We ran PET-OMat-S (machine-learned potential) on Si2N2O (Cmc21, orthorhombic) (uniaxial strain ∥ [010]: -1.2%) and found that its mean atomic volume is 12 Å^3/atom. As measured, unstrained Si2N2O (Cmc21) has a volume of 11.70 Å³/atom (diffraction).
We ran PET-OMat-S (machine-learned potential) on Co7GeSi (P3m1, trigonal) (at 6 GPa) and found that its mean atomic volume is 11 Å^3/atom.
When chalcopyrite MgSiAs2 (I-42d, tetragonal) is calculated with PBEsol, the mean atomic volume is 23 Å^3/atom.
When NbW3C4 (Imm2, orthorhombic) (ε_biax = +3% in the (100) plane) is calculated with MACE-MPA-0 (machine-learned potential), the mean atomic volume is 11 Å^3/atom.
When Pd3Co5Si8 (Cm, monoclinic) (uniaxial strain ∥ [100]: +1%) is calculated with PBE, the mean atomic volume is 13 Å^3/atom.
When zinc blende Si0.5Ge0.5 (F-43m, cubic) is calculated with PBE, the mean atomic volume is 22 Å^3/atom.
When Ta2GeSi3 (Amm2) is calculated with LAK, the mean atomic volume is 15 Å^3/atom.
We ran CHGNet 0.3.0 (machine-learned potential) on B2 FeAl (at 2.5 GPa) and found that its mean atomic volume is 12 Å^3/atom. When FeAl (Pm-3m) at ambient pressure is measured, the volume is 12.32 Å³/atom (diffraction).